Simulation summary

Crystal; Space group; lab value; Method; Remark; Result
langasite-type Ba3Zn3TeO14P2; -; -; r2SCAN; -; "rms vibrational amplitude of barium along a single axis at T = 298 K 0.094 Å; rms vibrational amplitude of zinc along a single axis at T = 298 K 0.092 Å; rms vibrational amplitude of phosphorus along a single axis at T = 298 K 0.078 Å; rms vibrational amplitude of tellurium along a single axis at T = 298 K 0.079 Å; rms vibrational amplitude of oxygen along a single axis at T = 298 K 0.110 Å"
BaMoO4 (barium molybdate); Pnma, no. 62; BaMoO4 (I41/a): highest zone-centre phonon 892 cm⁻¹ (spontaneous Raman); r2SCAN; "has imaginary modes; without LO-TO splitting"; highest optical phonon frequency at Γ 927 cm⁻¹